Computed values

Formula; Symmetry; System; experiment; Theory; Remark; Result
spinel CdGa2O4; Fd-3m; -; band gap 3.5 eV (powder, diffuse reflectance); DSH; -; theoretical energy band gap 4.53 eV
FeBe3; P4/mmm, tetragonal; +0.8% [110] uniaxial strain; -; GGA-PBEsol; not the ground state; average lateral strain -0.170 %
HfMoB4; P6/mmm, hexagonal; -; -; GGA-PBEsol; -; heat of formation -0.71 eV/atom
SnSe2O6; P21/c; -; -; GGA-PBEsol; -; atomic volume 15.1 Å^3/atom
CuNb2S6; P-1; -; -; GGA-PBEsol; -; "isotropic aggregate V_S 2.406 km/s; θ_D from the mean sound velocity 290.2 K"
BeLiVO4; I-4; +1.5% biaxial strain in the (100) plane; -; HSE; -; theoretical energy band gap 5.27 eV
Ti3Sn; I4/mmm, tetragonal; -; -; GGA-PBEsol; -; atomic volume 17.4 Å^3/atom
Rb4Sr4AsPBi2; I4mm, tetragonal; -; -; GGA-PBEsol; -; atomic volume 41.7 Å^3/atom
MoRh5; P-62m, hexagonal; -; -; r2SCAN+SOC; -; average DOS within approximately ±0.2 eV of the Fermi level 1.082 states/eV per atom
CsY2TlSe4; P-6m2, hexagonal; -0.5% [0001] uniaxial strain; -; GGA-PBEsol; -; atomic volume 29.3 Å^3/atom
InGa4As5; R3m, rhombohedral; -; -; PET-OMat-S (machine-learned potential); -; heat of formation -0.29 eV/atom
Ga2AlB2P5; Cm, monoclinic; -; -; r²SCAN; -; heat of formation -0.37 eV/atom